First-principles data

1. hexagonal TaTi$_{2}$C$_{2}$Si (space group P$\bar{6}$m2), +0.8% uniaxial strain along [11-20]: SevenNet-0 (machine-learned potential) energy relative to the unstrained cell 0.536 meV/atom, uniaxial stress, positive in tension 1.725 GPa
2. trigonal HfWN$_{2}$ (space group P3m1), on the lattice of TiWN2: rSCAN density of states within about 0.2 eV of the Fermi level 0.206 states/eV per atom, mean Fermi velocity 2.562 10⁵ m/s
3. δ-AuSn (space group P6$_{3}$/mmc), -1.5% biaxial strain in the (11-20) plane: GGA-PBEsol lattice constant a 4.307 Å, lattice constant c 5.451 Å, density 11.78 g/cm³, mean distance to the nearest neighbour 2.786 Å, shortest distance from Sn to its first shell of neighbours 2.846 Å, longest distance from Sn to its first shell of neighbours 2.858 Å [measured: unstrained AuSn (NiAs-type hexagonal, P63/mmc): a = 4.322, c = 5.523 Å (literature experimental structure); unstrained AuSn (δ, NiAs type, P63/mmc): density = 11.74 g/cm³]
4. orthorhombic InCuO (space group Cmme): GGA-PBE (remark: doubtful: it includes the strain energy of another functional's geometry) energy of formation -0.43 eV per atom